We ran HSE06 on LuAsO3 (P21/m) and found that its formation energy from the elements is -2.35 eV per atom.
When BiHf2O3F5 (Cm) is calculated with HSE06, the formation energy from the elements is -3.12 eV per atom.
When CuFeF6 (P21/c) is calculated with r2SCAN+U, the calculated electronic band gap is 1.71 eV.
We ran r2SCAN+rVV10 on cesium thallium tin selenide (CsTlSn2Se6) (P1) and found that its formation energy from the elements is -0.61 eV per atom.
When copper gallium aluminum telluride (Cu2GaAlTe4) (I-4) is calculated with r2SCAN, the formation energy from the elements is -0.38 eV per atom.
We ran HSE06 on CaCdMn2O6 (Pmn21) and found that its calculated electronic band gap is 2.09 eV.
We ran r2SCAN on intermetallic CsMn2Bi2 (C2/m) and found that its ρ_calc is 6.45 g/cc, its formation energy with respect to competing phases is -6 meV atom⁻¹, its atomization energy per atom is 2.60 eV per atom and its density of states at the Fermi energy is 0.19 per eV per atom.
When intermetallic Li7Ti2Ag6 (I4/mmm) is calculated with PBEsol, the ρ_calc is 5.50 g/cc and the density of states at the Fermi energy is 0.45 per eV per atom.
We ran r2SCAN on Pb2TiReO6 (I4/m) and found that its formation energy from the elements is -1.96 eV per atom.
We ran r2SCAN+U on manganese oxide (Mn5O8) (R-3m) and found that its largest atomic magnetic moment is 3.88 μB, its Js is 0.00 T and its energy of the lowest non-ferromagnetic order relative to the ferromagnetic state is -15.5 meV per magnetic atom. As measured, Mn5O8 (C2/m) has an ordered moment of 3.8 μB (for Mn, 9 K, neutron powder diffraction).
We ran HSEsol on thallium indium sulfide-III and found that its formation energy from the elements is -0.62 eV per atom.
We ran r2SCAN+rVV10 on NaTe (P42/mnm) and found that its net magnetic moment μ is 0.00 μB/atom.
When cesium rubidium potassium chloride (CsRb2KCl4) (I4/mmm) is calculated with evGW0, the calculated electronic band gap is 8.49 eV.
When rhombohedral antimony(III) iodide (R-3) is calculated with r2SCAN+D4, the volume is 42.3 Å³/atom. Experiment gives SbI3 (R-3) a volume of 42.20 Å³/atom (diffraction).
When thallium lutetium selenide (TlLuSe2) (R-3m) (compare: elements) is calculated with LDA, the LDA equilibrium volume is 25.73 Å³/atom and the formation energy in the local density approximation is -1.301 eV per atom.
When sodium nickel fluoride (NaNiF4) (Cmc21) is calculated with r2SCAN+U, the formation energy from the elements is -2.27 eV per atom.
When intermetallic Ti3CrFe4 (Im-3m) is calculated with PBEsol, the net magnetic moment μ is 0.24 μB/atom.
When strontium silicofluoride (P42/mcm) is calculated with r2SCAN, the net magnetic moment μ is 0.00 μB/atom.
When potassium silver gold chloride (K2AgAuCl6) (C2/m) (gap: HSE06, wavelength: 589, thickness: 500) is calculated with r2SCAN+rVV10, the calculated Kane energy EP of the lowest direct interband transition is 1.31 eV.
We ran r2SCAN on TlAgCu2F6 (P4/nbm) and found that its net magnetic moment μ is 0.00 μB/atom.
When lead zinc fluoride (Pb2ZnF6) (R-3) is calculated with r2SCAN, the ρ_calc is 6.57 g/cc, the formation energy with respect to competing phases is 66 meV atom⁻¹ and the atomization energy per atom is 3.89 eV per atom.
We ran r2SCAN+rVV10 on magnesium manganese chloride (MgMn2Cl6) (C2/m) and found that its calculated electronic band gap is 3.50 eV.
When potassium gadolinium scandium sulfide (KGdSc4S6) (P-3m1) is calculated with r2SCAN, the largest atomic magnetic moment is 7.01 μB, the Js is 0.00 T, the Fermi-level spin polarization magnitude is 0.0 % and the energy of the lowest non-ferromagnetic order relative to the ferromagnetic state is -16 meV per magnetic atom.
When intermetallic PtBeAl3 (P3m1) is calculated with PBE, the volume is 15.2 Å³/atom.
When Cs2Al2S3Br2 (P-43m) is calculated with PBE, the volume is 40.7 Å³/atom.
We ran r2SCAN+rVV10 on La4Cu2O4Se3 (I4/mmm) and found that its bulk modulus (K) is 83 GPa, its modulus of rigidity is 32 GPa and its Young's modulus is 86 GPa.
When Cr3ReB2 (Pma2) is calculated with r2SCAN, the net magnetic moment μ is 0.15 μB/atom.
We ran r2SCAN+rVV10 on lithium iron nitride (Li2FeN2) (Ibam) and found that its volume is 10.0 Å³/atom.
We ran a test of r2SCAN's magnetic order (no splitting calculated) on Ca2RuO4 (P21/c) and found that its HSE06 mean altermagnetic band splitting is 0.000 eV.
We ran PBE on CsBaBr2Cl (Pnma) and found that its net magnetic moment μ is 0.00 μB/atom.
When RbTaF6 (Fm-3m) is calculated with G0W0 with spin-orbit coupling, the calculated electronic band gap is 11.83 eV.
When lithium copper fluoride (Li2CuF4) (C2/c) is calculated with r2SCAN, the net magnetic moment μ is 0.00 μB/atom.